First-principles data

At the r2SCAN+U level, Ca2Fe(BO3)2 [P-1] shows a hole effective mass at 14° from the c axis of 7.5 m_e and a m_h at 17° to [100] of 46 m_e.
At the DFT (r2SCAN) level, Sc5TiZn4 [P4/mmm] shows a largest sphere-integrated spin magnetic moment of 1.29 μ_B.
At the hybrid DFT (HSE06) level, Cu3KP3O8F6 [C2/c] shows a computed min. direct gap of 4.27 eV.
At the DFT (r2SCAN) level, TaGaLi4O6 [C2] shows a m_e* (DOS) of 1.8 m_e, a N_c at 300 K of 6e+19 per cm³, an energy difference between the first and second conduction bands of 0.82 eV, an effective hole mass of 2.9 m_e, a valence band DOS mass of 10 m_e and a N_V (300 K) of 8.4e+20 per cm³.
According to DFT (r2SCAN), CaPd4InSn2 [R-3m] has a hyperbolic window width of 0.00 eV and a mean imaginary part of the interband dielectric function from 800 to 2500 nm of 21.
According to DFT (r2SCAN), SrRh6SiSb3 [P-6m2] has an absorption cross section per particle volume (C_abs/V) for a small sphere immersed in water, 400 to 700 nm of 14 μm²/μm³ and an absorption cross section per particle volume (C_abs/V) for a small sphere immersed in water, 700 to 1350 nm of 4.8 μm²/μm³.
At the DFT (r2SCAN) level, LaAgGa5 [P4/mmm] shows a mean La Bader volume of 21.3 Å3, a mean Ag Bader volume of 20.0 Å3 and a mean Ga Bader volume of 20.8 Å3.
According to r2SCAN+rVV10, CsPO2S [P-1] has an average volume per atom of 23 Å3/atom. As measured, CsPO2S (P21/c) has a volume of 23.69 Å³/atom (diffraction).
According to DFT (r2SCAN), MgZr4Zn [P4/mmm] has a reflectance (λ = 450 nm) of 58 %, a reflectance (λ = 550 nm) of 56 %, a reflectance (λ = 633 nm) of 60 % and a reflectance (λ = 650 nm) of 60 %.
According to r2SCAN+rVV10, SnHfNiS3 [Cmcm] has a ΔE_f of -1.0 eV/atom.
At the r2SCAN+rVV10 level, TaCu2AgSe4 [P-42m] shows an average partial charge on silver by Bader partitioning of 0.25 e, an average partial charge on copper by Bader partitioning of 0.34 e, an average partial charge on tantalum by Bader partitioning of 1.69 e and an average partial charge on selenium by Bader partitioning of -0.66 e.
At the DFT (r2SCAN) level, VCrMnSe4 [Cm] shows an electron occupation of the 4p subshell per selenium atom of 4.7 and a selenium 4p band centre (filled states only, Fermi level at zero) of -3.51 eV.
According to r2SCAN+rVV10, USeBr [P-1] has a N_V (300 K) of 3.3e+20 per cm³, an energy separation to the next valence band of the same spin of 0.00 eV and an E_VBM − E_VBM(opposite spin) of 2.00 eV.
At the DFT (r2SCAN) level, NiZr3Hf3Sb2 [P-62m] shows a bulk modulus B of 128 GPa.
At the r2SCAN shifted to the HSE06 gap level, zinc aluminum selenide [P-42m] shows an energy at which direct absorption first reaches 1 per micrometre of 3.14 eV, a computed optical absorption onset relative to E_g of 0.08 eV, an energy at which direct absorption first reaches 10 per micrometre of 4.01 eV, a direct absorption coefficient at 589 nm of 0.00 per μm and a limiting efficiency of a 0.5-micrometre-thick solar cell based on the direct absorption spectrum of 3.0 %.
At the r2SCAN+rVV10 level, CuS2Br [P2_1/c] shows a valence band DOS mass of 3.0 m_e, a N_V (300 K) of 1.3e+20 per cm³ and an energy spacing of the two uppermost valence bands of 0.00 eV.
At the hybrid DFT (HSE06) level, CsRbN6 [I422] shows a computed min. direct gap of 5.51 eV and a computed SOC-corrected band gap of 5.51 eV.
At the hybrid DFT (HSE06) level, Ca2CoC2N2 [Ibam] shows a maximum magnitude of the atomic-sphere moment μ(Co) of 1.12 μ_B.
According to hybrid DFT (HSE06), SbSe [Imm2] has a computed bandgap of 0.0 eV.
According to DFT (r2SCAN), InCu2Gd2 [P4/mbm] has a ΔE_f of -0.4 eV/atom.
According to DFT (r2SCAN), Ti2NbFe3 [P4/mmm] has an interband imaginary permittivity ε″ at 3 eV of 20 and an interband imaginary permittivity ε″ at 5 eV of 10.
At the DFT (r2SCAN) level, Au6Ag2Cu [C2/m] shows a ħω_p of 7.61 eV, a √⟨v_F²⟩ of 11.9 ×10⁵ m/s, an interconnect figure of merit ρλ of 10.4 ×10⁻¹⁶ Ω m², a lowest plasma frequency ω_p of 6.79 eV, a maximum Drude plasma frequency of 8.03 eV and a resistivity scaling figure of merit ρλ for the best axis of 9.41 ×10⁻¹⁶ Ω m².
According to DFT (r2SCAN), Ir3Y5 [P6_3/mcm] has an interband imaginary permittivity ε″ at 0.5 eV of 60, an interband imaginary permittivity ε″ at 0.75 eV of 48, an interband imaginary permittivity ε″ at 1 eV of 44, an interband imaginary permittivity ε″ at 1.25 eV of 39, an interband imaginary permittivity ε″ at 1.5 eV of 30 and an interband imaginary permittivity ε″ at 2 eV of 17.
According to DFT (r2SCAN), RhNb3 [Pm-3n] has a mean Nb Bader volume of 15.6 Å3 and a mean Rh Bader volume of 21.4 Å3.
According to DFT (r2SCAN), Ga2Cs3F9 [P6_3/mmc] has a band gap pressure coefficient of 77.2 meV/GPa, a computed hydrostatic deformation potential of the gap (dE_g/dlnV) of -1.90 eV, a computed volume deformation potential of the minimum direct band gap of -1.11 eV and an incompressibility K of 24.6 GPa.
According to r2SCAN+rVV10, MnBiSe3 [P2_1/m] has a Mn NQCC (absolute value) of 7.57 MHz and a highest Mn NQR frequency of 2.01 MHz.
At the DFT (r2SCAN) level, Ni3Ga [Pm-3m] shows an absorption cross section per particle volume (C_abs/V) for a small sphere immersed in water, 400 to 700 nm of 18 μm²/μm³ and an absorption cross section per particle volume (C_abs/V) for a small sphere immersed in water, 700 to 1350 nm of 2.9 μm²/μm³.
At the DFT (r2SCAN) level, CaCu5-type Fe5Y shows a real part of the relative permittivity at 633 nm of -2.7 and an imaginary permittivity ε″ at 633 nm of 20.
According to r2SCAN+rVV10 shifted to the HSE06 gap, C5H4BrNO3 [Pna2_1] has a static refractive index n(0) of 1.88, an ε_∞ of 3.54, a refractive index at a wavelength of 589 nm of 1.99, a Δn(λ → ∞) of 0.325, an optical birefringence at 589 nm of 0.408 and a V-number of 8.7.
At the DFT (r2SCAN) level, Y4Ni3Ru [P4/mmm] shows a mean Y Bader volume of 15.3 Å3, a mean Ni Bader volume of 22.4 Å3 and a mean Ru Bader volume of 25.3 Å3.
At the DFT (r2SCAN) level, CuRh2MgB [P4/mmm] shows a wavelength at the reflectance minimum of 520 nm and a reflectance at the dip of 49 %.
At the r2SCAN shifted to the HSE06 gap level, RbHoS2O8 [P-3] shows a refractive index perpendicular to the c axis at 589 nm of 1.56 and a refractive index for 589 nm light polarised parallel to the c-axis of 1.57.